Calculated properties

At the LDA (VWN) level, monoclinic Co3Ge2RuSi2 (space group Cm, #8) (-3% biaxial strain in the (001) plane) shows a mean density of states in a window of roughly ±0.2 eV centred on EF of 0.571 states/eV per atom.

According to GW (G₀W₀@PBE), Al3P2As (space group P3m1) (+2.4% biaxial strain in the (0001) plane, other dimensions held) has a calculated direct band gap of 2.723 eV.

According to revPBE, tetragonal O2STiY (space group P4/mmm, #123) has a mean density of states in a window of roughly ±0.2 eV centred on EF of 0.336 states/eV per atom.

According to HSE06, trigonal NbS7SeTa3 (space group P3m1, #156) has a calculated electronic band gap of 0.0 eV.

At the r2SCAN level, a 2D slab of AsClV shows a magnetization M of 0.4 μB/atom.

According to PBEsol, tetragonal zirconium titanium selenide ZrTiSe4 (space group P-4m2, #115) (at 1.5 GPa) has an atomic volume of 22 Å^3/atom. In the lab, ZrTiSe4 (P2/m) at ambient pressure shows a volume of 23.13 Å³/atom (diffraction).

According to PBEsol, tetragonal cesium lithium bismuth bromide Cs2LiBiBr6 (space group P4/mmm, #123) has a lowest ω_opt(Γ) (< 0 if imaginary) of -33.40 cm⁻¹.

At the PBE level, tetragonal magnesium lutetium titanium oxide MgLu2TiO6 (space group P4/mmm, #123) (on the lattice of MgLa2TiO6) shows a calculated direct band gap of 2.462 eV.

According to PBEsol, monoclinic Ge3O8Zr (space group Pm, #6) has a ρ of 4.494 g/cm^3, an average nearest-neighbor distance of 1.813 Å, a unit cell dimension a of 5.066 Å, a cell length b of 3.779 Å, a c lattice constant of 8.438 Å and an angle β between the conventional lattice vectors a and c of 90.91 deg.

According to PBE+D3(BJ), trigonal mercury zinc selenide HgZnSe2 (space group P3m1, #156) has an atomic volume of 26 Å^3/atom.

According to GW (G₀W₀@PBE), tetragonal ZrOS (space group P4/nmm) (-3% uniaxial strain along [110]) has a calculated electronic band gap of 1.5 eV.

According to r²SCAN+D4, hexagonal Ga2SSe (space group P6_3mc, #186) (-0.5% biaxial strain in the (0001) plane) has an electron effective mass of 0.48 m₀.

According to PBEsol, trigonal magnesium zinc sulfide MgZn3S4 (space group P3m1, #156) (remark: without LO-TO splitting) has a highest phonon wavenumber at q = 0 (without LO–TO splitting) of 389 cm⁻¹.

At the BLYP level, tetragonal La2PdZn intermetallic (space group P4/mmm, #123) shows a heat of formation of -0.6 eV per atom.

At the PBEsol level, hexagonal As2PSc2Tl (space group P-6m2, #187) shows a mean density of states in a window of roughly ±0.2 eV centred on EF of 0.325 states/eV per atom.

At the r2SCAN level, orthorhombic cobalt ruthenium oxide Co2RuO4 (space group Imma, #74) shows an atomic volume of 10 Å^3/atom.

At the PET-OMat-S (machine-learned potential) level, cubic double perovskite cesium silver indium bromide shows an atomic volume of 35 Å^3/atom.

According to WC, B27 titanium monosilicide has a mean density of states in a window of roughly ±0.2 eV centred on EF of 0.312 states/eV per atom.

At the PBE level, trigonal CN4TiV4 (space group P3m1, #156) shows a magnetization M of 0.1 μB/atom.

According to PBEsol, hexagonal indium gallium germanide InGaGe (space group P6_3/mmc, #194) (on the lattice of InAlGe) (remark: doubtful) has a mean density of states in a window of roughly ±0.2 eV centred on EF of 0.390 states/eV per atom.

At the PBE level, monoclinic magnesium cadmium zinc oxide MgCdZn4O6 (space group P2/m, #10) (+1.6% biaxial strain in the (001) plane, other dimensions held) shows a strain energy of 6.206 meV per atom and an average in-plane stress (tensile positive) of 5.446 GPa.

According to PBE+D3(BJ), hexagonal Ga2SeTe (space group P-6m2, #187) (-1.6% uniaxial strain along [1-100]) has a unit cell dimension a of 3.890 Å, a c lattice constant of 16.32 Å, a ρ of 5.320 g/cm^3, an average nearest-neighbor distance of 2.505 Å, a shortest Te–neighbor distance in the first coordination shell of 2.630 Å and a largest Te–ligand distance in the first coordination shell of 2.637 Å.

According to rev-vdW-DF2, trigonal Mn2O5Sb2 (space group P-3m1, #164) has a magnetization M of 1.1 μB/atom.

According to PBE, tetragonal RuNi intermetallic (space group P4/nmm, #129) has a mean density of states in a window of roughly ±0.2 eV centred on EF of 1.374 states/eV per atom, a mean Fermi velocity ⟨vF⟩ of 3.341 10⁵ m/s, an isotropically averaged Drude plasma energy of 6.771 eV, an ab-plane unscreened plasma frequency of 7.184 eV, an ωp ∥ c of 5.860 eV and a ρ × λ (directional average) of 4.605 10⁻¹⁶ Ω m².

According to rev-vdW-DF2, GeSb2Te4 (space group R3m) (+3% biaxial strain in the (0001) plane) has an atomic volume of 32 Å^3/atom.

According to PBEsol, monoclinic sodium ferrite (NaFeO2) (space group C2/m, #12) (+1% uniaxial strain along [001]) has a largest Na–ligand distance in the first coordination shell of 2.394 Å and an average lateral strain of -0.173 %.

According to PBEsol, orthorhombic lead ruthenium oxide PbRuO4 (space group Cmmm, #65) has a magnetization M of 0.0 μB/atom.

At the PET-OMat-S (machine-learned potential) level, MnPtCu (space group P3m1) (remark: not the ground state) shows a B0 of 132 GPa.

According to PBEsol, a 2D slab of Pt2SSe5Sn (+0.5% uniaxial strain in its plane, at right angles to a shortest lattice vector) (remark: doubtful: the k-points may have missed a band edge, or a crossing of bands) has an E_vac − E_CBM of 4.6 eV.

According to r2SCAN, rhombohedral scandium indium nitride Sc4In3N7 (space group R-3m, #166) (R-3m order with 43% unlike pairs) has a calculated electronic band gap of 1.7 eV.

According to MS2, L12 Pt3In (space group Pm-3m) has an atomic volume of 16 Å^3/atom. Experiment gives it a volume of 15.86 Å³/atom (diffraction).

According to PBEsol, trigonal TiTa intermetallic (space group P3m1, #156) has a unit cell dimension a of 2.888 Å, a c lattice constant of 14.47 Å, a ρ of 10.90 g/cm^3, an average nearest-neighbor distance of 2.871 Å, a shortest Ta–neighbor distance in the first coordination shell of 2.888 Å and a largest Ta–ligand distance in the first coordination shell of 3.022 Å.